Simulation summary

monoclinic Hf$_2$Ti$_6$C$_5$ in Cm, neutral hafnium vacancy (V$_\text{Hf}$) (3-fold site), 26-atom host supercell by DFT-PBEsol -> N(E) within ~0.4 eV of E$_F$ 0.607 states/eV per atom
Bi$_4$Sb$_2$S$_2$Te$_7$, cadmium-for-bismuth substitution (Cd$_\text{Bi}$) (site 2 of 4) in a sheet, with 12.5% cadmium by TM -> theoretical widest DOS gap near the Fermi level E$_F$ 0.946 eV, theoretical energy separation between the highest filled and lowest empty states 0.000 eV
lapieite (CuNiSbS$_3$), (010) slab, d$_{slab}$ = 11.1 Å by HISS -> theoretical smallest direct gap 1.686 eV
orthorhombic ordered W$_{0.75}$Mo$_{0.25}$C in Imm2, (100) slab, d$_{slab}$ = 7.2 Å by DFT-PBEsol -> work function 4.63 eV
orthorhombic CaIrGaSn in Cmc2$_1$, (110) slab, d$_{slab}$ = 11.8 Å by hybrid DFT (HSE06) -> work function 4.45 eV
triclinic Ge$_{15}$C in P1, neutral germanium vacancy (V$_\text{Ge}$) (site 3 of 15), 32-atom host supercell by DFT (LDA) -> N(E) within ~0.4 eV of E$_F$ 0.193 states/eV per atom
hexagonal UPdSn in P6$_3$/mmc, (10-10) slab, d$_{slab}$ = 12.8 Å by DFT-PBEsol -> γ$_{surf}$ 1.39 J m⁻²
Fr2RbBiF6 in Fm-3m, neutral Fr-on-Rb antisite, 40-atom cell, from the pure elements by PET-MAD-S 1.6 (machine-learned potential) -> formation energy E$_f$ 1.01 eV
orthorhombic TlF in Pmmn, (010) slab, d$_{slab}$ = 4.4 Å by hybrid DFT (HSE06) -> γ$_{surf}$ 0.11 J m⁻²
A15 Mo$_3$Si in Pm-3n, copper-for-silicon substitution (Cu$_\text{Si}$), 1 out of 8 by r²SCAN+rVV10 -> N(E) within ~0.4 eV of E$_F$ 0.447 states/eV per atom
Ge4SSe3 in Pc by optB86b-vdW -> theoretical widest DOS gap near the Fermi level E$_F$ 0.938 eV, theoretical energy separation between the highest filled and lowest empty states 0.938 eV; vs lab value: GeS0.25Se0.75 (alloy, Pnma): band gap 1.27 eV (nanostructure, diffuse reflectance)
monoclinic WO$_3$ in P2$_1$/c by DFT-PBEsol -> E$_{form}$ -2.21 eV atom⁻¹; vs lab value: formation enthalpy -195.7 kcal/mol (298 K)
tetragonal AcZnPO in P4/nmm, sulfur-for-phosphorus substitution (S$_\text{P}$), 1 out of 8 by hybrid DFT (HSE06) (remark: doubtful) -> energy of substitution -0.05 eV
trigonal CsPdO$_6$I in P312, neutral interstitial cesium (Cs$_\text{i}$), 27-atom host supercell by rev-vdW-DF2 -> total spin moment m$_s$ of the cell 0.998 μ_B, maximum local spin moment 0.226 μ_B
monoclinic ordered Pb$_2$Sn$_{0.5}$Ge$_{0.5}$Br$_6$ in C2/m by evGW0@r²SCAN -> theoretical electronic band gap 3.23 eV
monoclinic MnFe$_3$Co in Cm, (010) slab, d$_{slab}$ = 7.9 Å by hybrid DFT (HSE06) -> total magnetic moment per atom 2.83 Bohr magnetons per atom